Computed values

Ca6HfSe2S6 (space group Fm-3m) was studied in r2SCAN, where its cell volume per atom equals 25.0 A^3/atom. Within LDA, La2Bi2O4SeS (space group Pm) (remark: doubtful) is found to have a hole effective mass mh* harmonically averaged over directions of 0.841 m_0. Within MACE-MPA-0 (machine-learned potential), La2PSb (space group P4/mmm) is found to have a softest optical mode frequency at q = 0 (negative if unstable) of 53.61 cm⁻¹. Within HSE06, Ca8Cd3Ag (space group P422) is found to have an E_f of -0.22 eV atom⁻¹. Within rVV10, InGa5Te3Se3 (space group Cm) (-1% uniaxial strain along [010]) is found to have a calculated bandgap of 0.49 eV. Cd3ZnSeTe3 (space group R3m) (-1.5% biaxial strain in the (10-10) plane) was studied in Stillinger-Weber (force field), where its cell volume per atom equals 30.4 A^3/atom. Within r2SCAN, CuAl3Ga2O8 (space group Imm2) is found to have an E_f of -2.45 eV atom⁻¹. MgCdO2 (space group R-3m) was studied in r2SCAN, where its zero-frequency electronic refractive index (directional average) equals 2.045 and its double refraction (ne − no) equals 0.035. Within Stillinger-Weber (force field), sphalerite (zinc sulfide) (+2% biaxial strain in the (110) plane, other dimensions held) is found to have an energy relative to the unstrained structure of 7.566 meV atom⁻¹ and an average in-plane stress (σxx + σyy)/2 (tensile > 0) of 2.924 GPa. periclase (magnesium oxide) (+0.75% uniaxial strain along [111]) was studied in rigid-ion Morse (force field), where its energy relative to the unstrained structure equals 0.437 meV atom⁻¹ and its tension-positive uniaxial stress equals 1.969 GPa. RbKBaSnI6 (space group R3) was studied in rev-vdW-DF2, where its E_f equals -1.55 eV atom⁻¹. Sc2ZrN (space group Immm) was studied in r2SCAN, where its softest optical mode frequency at q = 0 (negative if unstable) equals 164.8 cm⁻¹. Within r2SCAN, CaCu2GaSi (space group I4mm) is found to have a calculated bandgap of 0.00 eV. Within MS-B86bl, BaSr3Au4Sb4 (space group C2/m) (remark: doubtful: it includes the strain energy of another functional's geometry) is found to have an E_f of -0.96 eV atom⁻¹. Fe5Ge (space group P-3m1) was studied in PBEsol, where its cell volume per atom equals 11.1 A^3/atom. Within HSE06, VNbWC3 (space group I4mm) is found to have a cell volume per atom of 10.1 A^3/atom. Na2GeN2 (space group I4/mmm) was studied in GLLB-SC, where its calculated minimum direct band gap equals 2.241 eV. Within PBEsol, CuPd2Sn (space group Fm-3m) (on the lattice of HfPd2Sn) (remark: without LO-TO splitting) is found to have a highest Γ-point phonon frequency of 125 cm⁻¹. Within HSE06, SrCaMgBiSb (space group Cmc21) is found to have a calculated minimum direct band gap of 1.180 eV. Ca3GeO5 (space group P-43m) was studied in r2SCAN+rVV10, where its cell volume per atom equals 14.3 A^3/atom. NaYS2 (space group R-3m) was studied in r2SCAN, where its cell volume per atom equals 22.6 A^3/atom. In the lab, NaYS2 (R-3m) shows a volume of 22.49 Å³/atom (302 K, diffraction). Within HSE06+BSE, YSeI (space group Pmmn) (-3% biaxial strain in the (001) plane) is found to have a binding energy E_bind of the lowest momentum-direct exciton of 0.419 eV. Within SCAN+rVV10, BaZnOS (barium zinc oxysulfide) (space group P63mc) is found to have an E_f of -2.04 eV atom⁻¹. Within PBEsol, CrCuTe4 (space group P2/m) is found to have a cell volume per atom of 24.6 A^3/atom.